Computed values

tetragonal MnFeCo3Ni3 (P4mm, No. 99), uniaxial strain ε = +1% along [110] by PET-OMat-S (machine-learned potential) -> ΔE vs. the undeformed cell 0.734 meV atom⁻¹, uniaxial stress (tension positive) 2.068 GPa
CuF2 (P42/mnm), -2.4% biaxial strain in the (001) plane by PBEsol -> mean atomic volume 11.0 Å³ per atom; vs measured: unstrained CuF2 (P21/c): volume = 11.45 Å³/atom (diffraction)